## rhombohedral HfKTe$_{2}$ (space group R3m)
r²SCAN results
volume per atom: 31.2 Å^3/atom

## tetragonal InTlCuAgTe$_{4}$ (space group I-4)
r²SCAN results
volume per atom: 32.7 Å^3/atom

## rhombohedral CdEu$_{4}$STe$_{4}$ (space group R3m)
PET-OMat-S (machine-learned potential) results
volume per atom: 32.0 Å^3/atom

## hexagonal Ga$_{2}$Ti$_{6}$C (space group P-62m)
GAM results
volume per atom: 14.9 Å^3/atom

## La2PtPb3 (space group Imm2)
GGA-PBEsol results
volume per atom: 29.2 Å^3/atom

## tetragonal CuScHf (space group P4/nmm)
GGA-PBEsol results
volume per atom: 18.6 Å^3/atom

## In2GaAlP4 (space group Pm), uniaxial [010] strain of -3%
HSE06 results
volume per atom: 22.6 Å^3/atom

## t-hafnia
r²SCAN results
volume per atom: 11.1 Å^3/atom
observed: HfO2 (P21/c): volume = 11.53 Å³/atom (diffraction)

## orthorhombic InGa$_{3}$PBi$_{3}$ (space group Amm2)
r2SCAN+D4 results
volume per atom: 30.0 Å^3/atom

## trigonal HfLuSbO$_{6}$ (space group P312)
SevenNet-0 (machine-learned potential) results
volume per atom: 13.0 Å^3/atom

## tetragonal PdK$_{2}$H$_{2}$ (space group I4/mmm)
HSE06 results
volume per atom: 21.2 Å^3/atom

## FrCdCl3 (space group Pm-3m)
HSE06 results
volume per atom: 29.9 Å^3/atom

## chalcopyrite silver aluminium telluride, biaxial ε$_{∥}$ = +0.8%, (110) plane
GGA-PBEsol results
volume per atom: 30.1 Å^3/atom
observed: unstrained AgAlTe2 (I-42d): volume = 29.31 Å³/atom (diffraction)

## rhombohedral IGZO (space group R3m)
vdW-DF3-opt2 results
volume per atom: 11.9 Å^3/atom

## cubic Ga$_{4}$P$_{3}$Sb (space group P-43m)
r²SCAN results
volume per atom: 22.2 Å^3/atom

## SrMgTe2 (space group R-3m)
r2SCAN0 results
volume per atom: 31.3 Å^3/atom

## RbCrF6 (space group R-3)
LDA results
volume per atom: 13.0 Å^3/atom

## hexagonal AlHf$_{2}$ (space group P6$_{3}$/mmc)
GGA-PBEsol results
volume per atom: 19.3 Å^3/atom

## monoclinic SrP$_{3}$ (space group C2/m)
AM05 results
volume per atom: 22.0 Å^3/atom

## hexagonal SrBa$_{2}$Cl$_{6}$ (space group P-62m)
r²SCAN results
volume per atom: 27.9 Å^3/atom

## tetragonal AgTiZr (space group I4mm), [100] axis strained uniaxially by +2%
EAM (force field) results
volume per atom: 19.6 Å^3/atom

## monoclinic indium(III) sulfide (space group C2/m)
LDA results
volume per atom: 22.2 Å^3/atom
observed: In2S3 (R-3c): volume = 21.83 Å³/atom (diffraction)

## trigonal W$_{2}$InCsO$_{8}$ (space group P-3m1), biaxial ε$_{∥}$ = -3%, (10-10) plane
r²SCAN results
volume per atom: 19.6 Å^3/atom

## tetragonal SbSO (space group I4/mmm)
r2SCAN+D3(BJ)-ATM+SOC results
volume per atom: 17.2 Å^3/atom